Simulation summary

Crystal & Symmetry & Case & Theory & Remark & Result & experiment \\
\hline
B8 aluminum arsenide & - & - & PET-MAD-S 1.6 (machine-learned potential) & - & lowest ω$_{opt}$(Γ) (< 0 if imaginary) 156.6 cm^-1 & - \\
NbMoAl$_{10}$ & P312, trigonal & - & DFT-HSE06 & - & volume per atom 15.6 Å3/atom & - \\
KBiTe$_2$ & R3m, rhombohedral & - & DFT-HSE06 & - & calculated E$_g$ (direct) 1.887 eV & - \\
Re$_5$Ga & Cmmm, orthorhombic & +1.5% biaxial strain in the (100) plane & DFT-r2SCAN & - & density of states within about 0.2 eV of the Fermi energy 0.911 states/eV per atom; ΔE vs. the undeformed cell 7.803 meV per atom; avg. in-plane stress (+ = tension) 5.483 GPa & - \\
CdMgSSe & Cm, monoclinic & - & r²SCAN+D3(BJ)-ATM & doubtful: it includes the strain energy of another functional's geometry & E$_{form}$ -1.19 eV/atom & - \\
Au$_2$Pd$_2$SnSb & I4mm, tetragonal & - & DFT-r2SCAN & - & E$_{form}$ -0.25 eV/atom & - \\
RhCu$_2$ & C2/m, monoclinic & - & DFT-PBEsol & - & lowest ω$_{opt}$(Γ) (< 0 if imaginary) 112.4 cm^-1 & - \\
Y$_3$SbTe$_2$ & P$\bar{3}$m1, trigonal & - & DFT-HSE06 & doubtful: it includes the strain energy of another functional's geometry & E$_{form}$ -1.52 eV/atom & - \\
HgZn$_4$Te$_3$S$_2$ & P1, triclinic & - & r²SCAN-L & - & calculated energy band gap 1.24 eV & - \\
B2 NiMn & Pm-3m & - & AM05 & - & volume per atom 11.8 Å3/atom & volume 13.23 Å³/atom (diffraction) \\
Sn5Se4Te & I4/mmm & - & DFT-r2SCAN & - & volume per atom 28.3 Å3/atom & - \\
corundum-type gallium(III) oxide & - & -3.6% biaxial strain in the (10-10) plane, other dimensions held & GFN1-xTB (tight binding) & - & ΔE vs. the undeformed cell 29.00 meV per atom; avg. in-plane stress (+ = tension) -13.64 GPa & - \\
Mg$_2$PbHgTe$_4$ & P3m1, trigonal & - & DFT-r2SCAN & doubtful: two programs disagree under PBEsol & hole conductivity effective mass (directional harmonic mean) 0.841 m₀ & - \\
Cd$_2$ZrO$_4$ & Imma, orthorhombic & - & DFT-PBEsol & without LO-TO splitting & ω$_{max}$(Γ) 621 cm^-1 & - \\
YSi2TaO8 & I-4m2 & - & HSE06+BSE & - & binding energy E$_b$ of the lowest-energy direct exciton 0.833 eV; excitation energy of the lowest-lying bright excitonic state 4.417 eV; refractive index at 589 nm including excitonic effects 2.059 & - \\
Fe2AlGa3O8 & R-3m & - & DFT-PBEsol & not the ground state & lowest ω$_{opt}$(Γ) (< 0 if imaginary) 125.4 cm^-1 & - \\